Calculated properties

Au1 Ir1 Nb6 in Pm-3
functional: DFT (r2SCAN)
incompressibility: 214 GPa

Br9 Cs1 Hf2 in P2/c
functional: r2SCAN+rVV10
mean atoms-in-molecules (AIM) basin volume for Cs: 38.6 Å^3
mean atoms-in-molecules (AIM) basin volume for Hf: 12.6 Å^3
mean atoms-in-molecules (AIM) basin volume for Br: 36.9 Å^3

In5 La1 Mn1 in P4/mmm
functional: DFT (r2SCAN)
modulus of elasticity in shear: 31.0 GPa
Young modulus: 78.2 GPa
transverse contraction ratio: 0.26
density ρ: 7.22 g/cm^3
bulk modulus −V(∂P/∂V): 54.0 GPa
universal anisotropy: 0.12

C8H20AgBiI5N in P-1
functional: r2SCAN+rVV10
E_hull: 53 meV atom⁻¹
cohesive energy per atom: 3.75 eV atom⁻¹
density ρ: 3.57 g/cm^3
spin-orbit-corrected formation energy per atom: -0.235 eV atom⁻¹

sodalite-type Sr4Al6O12(SO4) in I-43m
functional: r2SCAN shifted to the HSE06 gap
direct absorption edge (α = 10 μm⁻¹): 7.82 eV
absorption coefficient at 589 nm from direct transitions: 0.00 per μm
photovoltaic efficiency limit of a 0.5 μm film from direct optical transitions: 0.0 %

Ga1 In1 S2 in I4/mcm
functional: hybrid DFT (HSE06)
calculated band gap with SOC: 0.00 eV

Hf1 S4 Sr2 in Pbam
functional: r2SCAN+rVV10 shifted to the HSE06 gap
a-axis refractive index at 589 nm: 2.44
index of refraction along b at a wavelength of 589 nm: 2.47
RI at 589 nm (along c): 2.59

Am2 O6 Ti1 V1 in C2/m
functional: r2SCAN+U
volume: 11.9 Å3/atom

Eu2 F2 S1 in P-3m1
functional: r2SCAN shifted to the HSE06 gap
ordinary refractive index at 589 nm: 2.49
RI at 589 nm (along c): 2.52

Ba1 H1 I2 K1 in P4/nmm
functional: r2SCAN+rVV10 shifted to the HSE06 gap
ordinary refractive index at 589 nm: 1.95
RI at 589 nm (along c): 1.94

colusite Cu13Ge3WS16
functional: DFT (r2SCAN)
volume: 17.9 Å3/atom
measured: volume 18.10 Å³/atom (293 K, diffraction)

Ba1 Mg3 Sn2 in C2/m
functional: DFT (r2SCAN)
N(E_F) with SOC: 0.24 per eV per atom